Calculated properties

compound  symmetry  system  theory  calculated band gap [eV]  experiment
CdF₇RbZr  Cmcm, No. 63  -  DFT-r2SCAN  6.1  -
CsB(OH)₄·2H₂O  C2, No. 5  -  DFT-HSE06  7.0  -
RbCuS  Cmcm  -  DD-r2SCANH with spin-orbit coupling  3.7  -
As₄BrNaO₆  C2/m, No. 12  -  DFT-HSE06  4.3  -
O₃Sr₂Zn  Cmc2₁, No. 36  -  DFT-r2SCAN  2.6  -
In₃Li₃Mo₂O₁₂  R3, No. 146  start: r²SCAN  GW (G0W0@r2SCAN)  3.8  -
Cs4Cu2PdS6  C2/m  -  DFT-HSE06  1.6  -
ordered Ga₀.₅Al₀.₅F₂  P4/mmm, No. 123  -  DFT-HSE06  5.0  -
Cs3BiTeO6  R3m  -  DFT-HSE06  2.9  -
MgGeN₂ (magnesium germanium nitride)  Pmc2₁, No. 26  -  DFT-HSE06  3.4  MgGeN2 (Pna21): band gap = 4.28 eV (film, optical transmittance)
BLiO₄Zn₂  Pc, No. 7  -  GW (G0W0@r2SCAN)  5.2  -
FNO₂Th₂  P4̄m2, No. 115  -  DFT-HSE06  4.7  -
CsPt2S3  R-3m  -  DFT-HSE06  2.2  -
CaLi₂Se₄Sn  I4̄2m, No. 121  -  DFT-HSE06  2.6  -
CoCuO₂ delafossite  -  -  DFT-HSE06  2.5  -
AgCsH₂O₂  C2, No. 5  -  DFT-HSE06  3.9  -
RbGeH₃ (germylrubidium)  Cm, No. 8  -  G0W0 with spin-orbit coupling  5.0  -
AuBrCl₂  C2/c, No. 15  -  rev-vdW-DF2  0.8  -
NaZnSb (sodium zinc antimonide)  Pnma, No. 62  -  DFT-HSE06  0.9  -
Ni₂SbZr  P6₃/mmc, No. 194  -  DFT-r2SCAN  0.0  -
CaHITe  Pmn2₁, No. 31  -  G0W0 with spin-orbit coupling  4.9  -
Ge₂LiP₂  R3̄m, No. 166  -  r2SCAN+rVV10  0.0  -
Bi₂CdO₆Pb  R3, No. 146  -  DD-r2SCANH with spin-orbit coupling  3.0  -
BeB2Se4  I-4  start: r²SCAN  GW (G0W0@r2SCAN)  3.3  -
OSeZr  Pnma, No. 62  -  r2SCAN+rVV10  1.8  -
B₃Li  I4/mcm, No. 140  -  DD-r2SCANH  1.7  -
Na2AuGa  P63/mmc  -  DFT-r2SCAN  0.0  -
YCu  Cmcm  -  DFT-r2SCAN  0.0  YCu (B2 (CsCl type), Pm-3m): band gap = 0 eV (a metal, no gap)
Na4Mg4Bi3Sb  P4mm  -  r2SCAN+rVV10  1.0  -
O₃PdTl₆  P3̄1m, No. 162  -  DFT-HSE06  0.0  -
GeLi₈O₆  Cm, No. 8  -  DFT-HSE06  5.4  -
Na3PO2S2  P21/c  -  DFT-r2SCAN  4.0  -